First-principles data

[Stillinger-Weber (force field)] Zn5S3Te2 (space group C2) (remark: without LO-TO splitting): ω_max(Γ) = 439 1/cm
[PBEsol] MnPd5 (space group P-62m), +6.75% shear strain between [1-100] and [11-20] (remark: not the ground state; doubtful: the differences between the cells may be largely numerical noise or rounding; without LO-TO splitting): ω_max(Γ) = 225 1/cm
[PBEsol] Al₂Mo₃V₃C₄ (space group P3m1) (remark: without LO-TO splitting): ω_max(Γ) = 710 1/cm
[PET-MAD-S 1.6+D3(BJ) (machine-learned potential)] YTaO₄ (yttrium tantalate) (space group I4₁/amd) (remark: without LO-TO splitting): ω_max(Γ) = 929 1/cm; vs observed: YTaO4 (M fergusonite (monoclinic)): highest zone-centre phonon 825 cm⁻¹ (Raman-active modes only, Raman spectroscopy)
[r2SCAN] wurtz-stannite Cu₂MgSiS₄ (remark: without LO-TO splitting): ω_max(Γ) = 516 1/cm
[HSE06] Sc₃GeSe₂ (space group Immm), uniaxial [100] strain of +3%, laterally clamped (remark: without LO-TO splitting): ω_max(Γ) = 259 1/cm
[PBEsol] InSrNaF₆ (space group P312), pressure: 2.5 GPa (remark: without LO-TO splitting): ω_max(Γ) = 502 1/cm
[r2SCAN] zinc-blende cadmium sulphide, +1.6% uniaxial strain parallel to [111] (remark: without LO-TO splitting): ω_max(Γ) = 226 1/cm; vs observed: CdS (F-43m): highest zone-centre phonon 246 cm⁻¹ (film, 4.1 nm, 100 K, in situ resonant Raman)